Q: What does PBE give for HfTi2GeO8 in Cm?
A: The cell parameter a is 10.68 Å, the unit-cell parameter b is 3.858 Å, the c lattice constant is 7.654 Å, the D_calc is 5.366 g/cc, the average nearest-neighbor distance ⟨d_NN⟩ is 1.943 Å and the β (conventional cell) is 111.3 degrees.

Task: estimate the PBEsol result for Ba₃P in P6₃/mcm (remark: doubtful).
Answer: ΔH_f -0.57 eV per atom

Q: What does MACE-MPA-0 (machine-learned potential) give for Sc₄GaN₅ in R-3m?
A: The shear modulus (VRH average) is 132.5 GPa, the Young's modulus (Voigt–Reuss–Hill average) is 325.7 GPa, the C11 is 403.9 GPa, the C12 is 113.5 GPa, the C13 is 86.57 GPa and the C33 is 421.7 GPa.

Task: estimate the GW (G0W0@PBE) result for 3R-MoS₂ in R3m (-1% biaxial strain in the (0001) plane).
Answer: computed band gap 1.24 eV

Q: What does PBEsol give for CoPdSi₂ in P2₁ (-3% biaxial strain in the (001) plane)?
A: The DOS within ~0.2 eV of E_F is 0.397 states/eV per atom, the strain energy is 14.62 meV per atom and the mean biaxial stress (tension positive) is -6.171 GPa.

Q: What does r2SCAN give for CsTe₂Se₆ in R-3m?
A: The DOS within ~0.4 eV of E_F is 0.468 states/eV per atom.

Q: What does PBE give for CuTlO₂ in R-3m (at 6 GPa) (remark: doubtful)?
A: The mean Tl-site bond distance (CN = 2) is 2.344 Å.

Q: What does AM05 give for CuSbSe₂ in P3m1?
A: The average volume per atom is 25.8 Å³/atom.

Q: What does PET-OMAD-S (machine-learned potential) give for SnSi₂Ge₃ in P3m1 (+2% biaxial strain in the (0001) plane)?
A: The average volume per atom is 24.2 Å³/atom.

Q: What does PBE give for Cs₂AgGaCl₆ in Fm-3m?
A: The ΔH_f is -1.42 eV per atom.

Q: What does LDA give for Sr₂HfSnO₆ in I4/m (-1% uniaxial strain along [110])?
A: The c lattice constant is 8.178 Å, the D_calc is 7.323 g/cc, the average nearest-neighbor distance ⟨d_NN⟩ is 2.137 Å, the smallest first-neighbour distance of oxygen is 2.020 Å, the distance from O to its farthest first-shell neighbor is 2.049 Å and the average strain perpendicular to the loading direction is 0.209 %.

As measured, unstrained Li3P (P63/mmc) has a volume of 14.63 Å³/atom (167 K, diffraction).
Q: What does PBE+D3 give for hexagonal Li3P in P63/mmc (+2% biaxial strain in the (0001) plane)?
A: The average volume per atom is 14.4 Å³/atom.